First-principles data

compound, symmetry, case, measured, functional, remark, result
Zr2Pt3S2Se8, No. 164, "+3.6% uniaxial strain along [11-20], other dimensions held", -, optB88-vdW, doubtful, D(E) averaged from about 0.4 eV below to about 0.4 eV above EF 0.188 states/eV per atom
CsCl-type zirconium cobalt, -, -, -, GGA-PBE, -, net magnetization 0.46 μ_B/atom
La3TiAl2O9, No. 123, -, -, WC, -, net magnetization 0.05 μ_B/atom
InZnSiN3, Cc, +1.2% biaxial strain in the (001) plane, -, GW (G₀W₀@PBE), -, theoretical direct band gap 2.905 eV
willemite-II Si3N4, I-43d, +1.2% biaxial strain in the (111) plane, "unstrained Si3N4 (cubic spinel, Fd-3m): band gap = 4.8 eV (powder, soft X-ray absorption and emission spectroscopy)", GGA-PBEsol, -, theoretical direct band gap 3.915 eV
Ga4Al2N3As3, No. 156, -3% biaxial strain in the (0001) plane, -, GGA-PBEsol, -, volume 15.7 Å³ per atom
B20 rhodium silicide, No. 198, -, -, r2SCAN meta-GGA, -, Hill shear modulus 95.50 GPa; VRH-averaged elastic modulus E 253.6 GPa; elastic stiffness c11 359.6 GPa; elastic stiffness c12 188.2 GPa; elastic stiffness c44 102.7 GPa; νH 0.328
Cs2ThF6, No. 189, -, -, GGA-PBEsol, -, formation energy per atom -3.60 eV/atom